{"compound": "orthorhombic HfZrN", "space_group": "No. 65", "system": "-1% axial strain in the [010] direction", "method": "optB86b-vdW", "N(E) within ~0.2 eV of EF [states/eV per atom]": 0.464}
{"compound": "Pt2AgZn", "space_group": "P4/mmm", "method": "PET-OMAD-S (machine-learned potential)", "K0 [GPa]": 178}
{"compound": "SmSI-type HfNCl", "system": "(0001) plane strained biaxially by +1.6%", "method": "PET-OMAD-S+D3(BJ) (machine-learned potential)", "mean atomic volume [Å^3/atom]": 16.4}
{"compound": "rhombohedral ZnPbSSe", "space_group": "No. 160", "method": "PBE", "hole conductivity effective mass (directional harmonic mean) [m_0]": 0.487}
{"compound": "S", "space_group": "P3121", "measured": "S (Fddd): volume = 25.78 Å³/atom (diffraction)", "method": "PBE", "remark": "doubtful", "mean atomic volume [Å^3/atom]": 34.0}
{"compound": "cubic Mn3SbF12", "space_group": "No. 229", "method": "PBE+U", "mean atomic volume [Å^3/atom]": 16.9}
{"compound": "tetragonal CdHg4Te5", "space_group": "No. 119", "method": "PET-OMat-S+D3(BJ) (machine-learned potential)", "c44 [GPa]": 20.60, "Voigt-Reuss-Hill Poisson ratio ν_VRH": 0.347, "longitudinal sound speed in the polycrystalline material [km s⁻¹]": 2.840, "shear sound speed (polycrystalline) [km s⁻¹]": 1.376, "θD from elastic constants [K]": 140.6}
{"compound": "GeSiO4", "space_group": "P21", "system": "-1.5% biaxial strain in the (001) plane", "method": "PET-OMat-S+D3(BJ) (machine-learned potential)", "mean atomic volume [Å^3/atom]": 13.8}
{"compound": "monoclinic Nb2WHfO8", "space_group": "No. 12", "system": "same cell size and shape as Nb2WVO8", "method": "PBE", "average nearest-neighbour interatomic distance [Å]": 1.994, "average distance from the Hf site to its 6 nearest neighbors [Å]": 2.080}
{"compound": "orthorhombic Ga2AlAs3", "space_group": "No. 44", "system": "(001) plane strained biaxially by +1%", "method": "GFN1-xTB (tight binding)", "remark": "without LO-TO splitting", "highest Γ-point phonon frequency [1/cm]": 318}
{"compound": "ZrTiSe4", "system": "freestanding sheet", "method": "r²SCAN", "lowest ω_opt(Γ) (< 0 if imaginary) [1/cm]": -64.88}
{"compound": "hexagonal Co6ZrNiGe5", "space_group": "No. 187", "method": "PET-OMat-S (machine-learned potential)", "mean atomic volume [Å^3/atom]": 13.0}
{"compound": "Ru2B3", "space_group": "P63/mmc", "system": "-1% biaxial strain in the (0001) plane", "method": "PET-MAD-S 1.6 (machine-learned potential)", "lowest ω_opt(Γ) (< 0 if imaginary) [1/cm]": 107.0}
{"compound": "rhombohedral Pb2ZrSnO6", "space_group": "No. 160", "system": "(0001) plane strained biaxially by +0.8%", "method": "PBE", "hole conductivity effective mass (directional harmonic mean) [m_0]": 0.861}
{"compound": "monoclinic Ga4Al2PAs5", "space_group": "No. 8", "system": "(100) plane strained biaxially by +3%", "method": "PW91", "remark": "doubtful: the gap is so narrow that the bands may be inverted", "me* [m_0]": 0.03}
{"compound": "hexagonal GaP", "method": "GFN1-xTB (tight binding)", "lowest ω_opt(Γ) (< 0 if imaginary) [1/cm]": 71.85}
{"compound": "hexagonal CuO", "space_group": "No. 194", "system": "at 3 gigapascals", "measured": "CuO (C2/c) at ambient pressure: volume = 10.13 Å³/atom (diffraction)", "method": "PBE+D3(BJ)", "mean atomic volume [Å^3/atom]": 11.8}
{"compound": "trigonal CdZn3Te4", "space_group": "No. 156", "system": "(0001) plane strained biaxially by -2.4%", "method": "PBEsol", "mean atomic volume [Å^3/atom]": 28.5}
{"compound": "V2AgB2", "space_group": "Cmcm", "method": "PBE", "net magnetization [μ_B/atom]": 0.00}
{"compound": "monoclinic Ti2SiGe", "space_group": "No. 12", "system": "(010) plane strained biaxially by -1.2%", "method": "PBE", "mean atomic volume [Å^3/atom]": 15.3}
{"compound": "SbI3", "system": "freestanding sheet", "method": "PBEsol", "calculated Eg (direct) [eV]": 2.343}
{"compound": "AgCrSeTe", "space_group": "R3m", "method": "optB88-vdW", "mean atomic volume [Å^3/atom]": 27.7}
{"compound": "GeBi2Te4", "space_group": "R-3m", "system": "-3% biaxial strain in the (0001) plane", "measured": "unstrained GeBi2Te4 (R-3m): volume = 29.61 Å³/atom (diffraction)", "method": "optB88-vdW", "mean atomic volume [Å^3/atom]": 33.0}
{"compound": "trigonal Cd2SSe", "space_group": "No. 156", "method": "PBEsol", "lowest ω_opt(Γ) (< 0 if imaginary) [1/cm]": 28.79}